First-principles data

1. TaF₄ (space group I4/mmm), (001) biaxial strain, ε = -2%: r2SCAN+D3(BJ) volume 12.4 Å³ per atom
2. CaZn₂Ga₃ (space group P6/mmm): PET-MAD-S 1.6 (machine-learned potential) volume 18.8 Å³ per atom
3. ZrCu₂Ga (space group P6₃/mmc): GGA-PBEsol volume 14.9 Å³ per atom
4. Cs₂BrClF₄ (space group P2/m): PET-MAD-S 1.6 (machine-learned potential) volume 27.2 Å³ per atom
5. CoMo (space group Pm3̄m): r²SCAN (remark: not the ground state) volume 13.5 Å³ per atom
6. CaY₂Ru (space group P4/mmm): PET-OMat-S (machine-learned potential) volume 28.3 Å³ per atom
7. Sn₃HgSeTe₃ (space group Amm2): mBEEF volume 31.2 Å³ per atom
8. Ag3SO4F (space group P-43m), -1% uniaxial strain along [110]: SevenNet-l3i5 (machine-learned potential) volume 14.6 Å³ per atom
9. Zr₅TaC₂N₄ (space group P6̄m2): r²SCAN volume 12.1 Å³ per atom
10. Cs₃LaSc₂S₆ (space group Cm): vdW-DF3-opt1 volume 27.1 Å³ per atom
11. MgBe₅S₂Te₄ (space group P3m1), -3% strain applied along the [0001] axis: CHGNet 0.3.0+D3(BJ) (machine-learned potential) volume 20.2 Å³ per atom
12. MgGeO₃ ilmenite, +1% strain applied along the [0001] axis: PET-OMat-S (machine-learned potential) volume 10.2 Å³ per atom [experiment: unstrained MgGeO3 (R-3): volume 9.67 Å³/atom (diffraction)]
13. Ag₄Sn₂Se₃STe₂ (space group P1): HSE volume 29.4 Å³ per atom
14. Hf2ZrRh (space group P4/mmm), -1.6% uniaxial strain along [110]: rVV10 volume 20.2 Å³ per atom
15. SrTiIrGa (space group F4̄3m): MACE-MPA-0 (machine-learned potential) volume 18.1 Å³ per atom
16. Hf₂TiSnC₄ (space group P3m1): rSCAN volume 15.1 Å³ per atom
17. famatinite Cu₃SbS₄ (space group I4̄2m), (100) biaxial strain, ε = +2.4%: optB88-vdW volume 20.9 Å³ per atom [experiment: unstrained Cu3SbS4 (I-42m): volume 19.55 Å³/atom (diffraction)]
18. LaBi₂O₄I (space group P4/mmm): r²SCAN volume 19.7 Å³ per atom [experiment: volume 19.32 Å³/atom (diffraction)]
19. HgZn₃Se₂Te₂ (space group R3m): GGA-PBEsol volume 26.6 Å³ per atom
20. CuZnAs (space group P63mc), +0.8% biaxial strain in the (11-20) plane: PET-MAD-S 1.6 (machine-learned potential) volume 18.1 Å³ per atom
21. MgYAl4 (space group P-3m1): SCAN volume 19.3 Å³ per atom
22. ilmenite LiNbO₃: r²SCAN volume 11.1 Å³ per atom [experiment: volume 11.26 Å³/atom (diffraction)]
23. PdPtGe (space group F4̄3m): SCAN volume 16.1 Å³ per atom
24. Rb₂Na₂MgZn₃As₄ (space group Fmm2): GGA-PBEsol volume 24.5 Å³ per atom